1. Li4TiO4 (lithium titanium oxide) (Cmcm, #63): a learned potential, Reuss's bound at 300 K, on a structure that the potential relaxed and DFT didn't Reuss-averaged bulk modulus B_R at 300 K (ML potential) 78.7 GPa
2. layered LiCrO2 (R-3m): a learned potential, Reuss's bound at 300 K, on a structure that the potential relaxed and DFT didn't Reuss-averaged bulk modulus B_R at 300 K (ML potential) 128.2 GPa [experiment: bulk modulus = 161 GPa (powder, 300 K, synchrotron X-ray diffraction in a diamond anvil cell with neon)]
3. RbSr2LuSi2O8 (P-3): a learned potential, Reuss's bound at 300 K, on a structure that the potential relaxed and DFT didn't Reuss-averaged bulk modulus B_R at 300 K (ML potential) 95.6 GPa
4. Zr3Mo2Ga3B (zirconium molybdenum gallium boride) (P6_3/mcm, #193): a learned potential, Reuss's bound at 300 K, on a structure that the potential relaxed and DFT didn't Reuss-averaged bulk modulus B_R at 300 K (ML potential) 158.5 GPa